Calculated properties

* Al<sub>2</sub>PTaO<sub>8</sub> (#65): r²SCAN+D3(BJ) volume 9.1 Å³/atom
* SnAgSb (#46): PBEsol volume 23.3 Å³/atom
* GaZr<sub>2</sub>C (#160): PET-OMat-S (machine-learned potential) volume 17.2 Å³/atom
* GaHf<sub>2</sub>O (#194): r2SCAN volume 15.2 Å³/atom
* Sn<sub>2</sub>Ba (#62): HSE06 volume 37.0 Å³/atom; vs lab value: Sn2Ba (P-3m1): volume 34.65 Å³/atom (293 K, diffraction)
* Al<sub>4</sub>Zn<sub>3</sub>La<sub>2</sub>In (#115): MS-B86bl volume 20.8 Å³/atom
* HgCs<sub>2</sub>F<sub>5</sub> (#123): PBEsol volume 23.1 Å³/atom
* Hf2MoPd (Fm-3m): OFR2 volume 17.5 Å³/atom
* hcp cobalt (#194): LDA volume 10.1 Å³/atom; vs lab value: volume 11.07 Å³/atom (diffraction)
* SrRhSn (P4/nmm): MACE-MPA-0 (machine-learned potential) volume 27.4 Å³/atom
* Zn<sub>4</sub>Mg<sub>3</sub>O<sub>7</sub> (#160): rigid-ion Morse (force field) volume 11.8 Å³/atom
* γ′-Co<sub>3</sub>Ta, -0.75% biaxial strain parallel to (001): HSE06 volume 11.4 Å³/atom; vs lab value: unstrained Co3Ta (Pm-3m): volume 12.36 Å³/atom (diffraction)
* VKTe<sub>3</sub> (#20): TM (remark: doubtful: the cell isn't fully relaxed) volume 29.8 Å³/atom
* Zn<sub>4</sub>Cu<sub>2</sub>Ag (#139): vdW-DF2 volume 16.5 Å³/atom
* tetragonal SrC2 (I4/mmm): PBEsol volume 18.5 Å³/atom; vs lab value: volume 19.09 Å³/atom (diffraction)
* SnPt (#62): PBEsol volume 19.2 Å³/atom; vs lab value: SnPt (P63/mmc): volume 19.81 Å³/atom (diffraction)